First-principles data

| compound | space group | case | method | remark | result | experimental value |
|---|---|---|---|---|---|---|
| O3-NaCoO2 | R-3m | (11-20) surface, 7.2 Å film | DFT-r2SCAN | - | calculated min. direct gap 0.406 eV | - |
| rhombohedral Al2Ru4NbTi(10-10) | R-3m, #166 | 6.3 Å thick film | DFT-PBE | - | near-Fermi-level density of states (DOS, window half-width ≈ 0.2 eV) 0.711 states/eV per atom | - |
| Al2Cu | - | (100) film, about 9 Å thick | DFT-PBE | - | work function Φ 4.08 eV | - |
| CuAu | - | (110)-oriented film, approx. thickness 10 Å, Ir instead of the outermost Au | DFT-PBEsol | - | mean nearest-neighbour (NN) spacing 2.612 Å; separation between a replacement atom and the closest atom in the rest of the thin film 2.542 Å | - |
| monoclinic AlInO3 | Cc, #9 | - | MACE-MPA-0 (machine-learned potential) | - | ΔH_f -2.36 eV atom⁻¹ | - |
| orthorhombic Al2GaCa3Sb(100) | Imm2, #44 | 8.6 Å thick film | DFT-PBE | - | mean nearest-neighbour (NN) spacing 2.849 Å; film thickness (nucleus to nucleus) 7.434 Å; minimum nearest-neighbour distance 2.521 Å | - |
| trigonal Al2Ta3Ti3C4 | P3m1, #156 | - | DFT-PBEsol | - | near-Fermi-level density of states (DOS, window half-width ≈ 0.4 eV) 0.340 states/eV per atom | - |
| tetragonal copper monoselenide (CuSe) | P4/nmm, #129 | - | PBE+D3(BJ) | - | volume per atom 18.0 Å^3/atom | CuSe (P63/mmc): volume 19.31 Å³/atom (diffraction) |
| MoSi2-type Al2Os | - | Hg-for-Al substitution (Hg_Al), -1.6% (001) epitaxial strain, dopant fraction 1/32 | DFT-r2SCAN | doubtful | net magnetic moment of the simulation cell (spin only) 0.000 μB; highest spin moment of any atom 0.000 μB | - |
| monoclinic Nb3TaAsP3 | Cm, #8 | - | PET-MAD-S 1.6 (machine-learned potential) | - | volume per atom 16.3 Å^3/atom | - |
| cubic titanium monosilicide (TiSi) | Fm-3m, #225 | (110) surface plane, 10.7 Å thick film | DFT-PBE | doubtful: it includes the strain energy of another functional's geometry | surface energy σ 2.00 J m-2 | - |
| α-CsHF2 | I4/mcm | S substituting for F, 1 in 16 | revPBE+D3(BJ) | - | net magnetic moment of the simulation cell (spin only) 1 μB; highest spin moment of any atom 0.978 μB | - |
| Mg3ZnF8 | Immm | - | DFT-PBEsol | - | S-wave velocity of the polycrystalline material 3.579 km/s; elastic-constant Debye temperature T_D 533.0 K | - |
| Cd3Hg2S4Se | R3m | - | PBEsol+D3 | doubtful: it includes the strain energy of another functional's geometry | ΔH_f -0.50 eV atom⁻¹ | - |
| Sn2SeS3 | - | neutral S on the Se site (S_Se) in a sheet, 36-atom supercell, referenced to the pure elements | DFT-PBE | - | formation energy -0.10 eV | - |
| monoclinic Ti2Hf | C2/m, #12 | - | DFT (LDA) | - | near-Fermi-level density of states (DOS, window half-width ≈ 0.2 eV) 1.146 states/eV per atom | - |
| orthorhombic molybdenum digermanide(010) | - | 7.0 Å thick film | DFT-PBEsol | - | work function Φ 4.59 eV | - |
| rhombohedral Ti5C2N3 | R-3m, #166 | - | GFN1-xTB (tight binding) | - | bulk modulus 249 GPa | - |
| trigonal AlGa2P2As | P3m1, #156 | - | DFT-PBEsol | - | volume per atom 21.0 Å^3/atom | - |
| hexagonal Nb4C3N | P-6m2, #187 | W-for-Nb substitution (W_Nb) (next to 6 C), 25% W doping | rev-vdW-DF2 | - | near-Fermi-level density of states (DOS, window half-width ≈ 0.4 eV) 0.529 states/eV per atom | - |
| LaYO3 | P-3m1 | (11-20) surface, 5.6 Å film | DFT (LDA) | doubtful: the cell's symmetry or starting geometry may have kept it from a lower structure | ionization potential 4.06 eV | - |
| trigonal ZnMgTe2 | P3m1, #156 | - | DFT-PBE | - | a-axis lattice constant 4.470 Å; unit cell dimension c 14.77 Å; calculated density 4.481 g/cm³; mean nearest-neighbour (NN) spacing 2.725 Å; minimum nearest-neighbour distance 2.684 Å | - |
| Li3OCl | Pm-3m | F substituting for O, 1 in 8 | r2SCAN+rVV10 | doubtful: it includes the strain energy of another functional's geometry | substitution energy E_sub 2.38 eV | - |
| AlGaAs2 | Cm | - | DFT-HSE06 | - | calculated largest spacing between adjacent energy levels near the Fermi level 1.849 eV; calculated E_LUMO − E_HOMO 1.849 eV | - |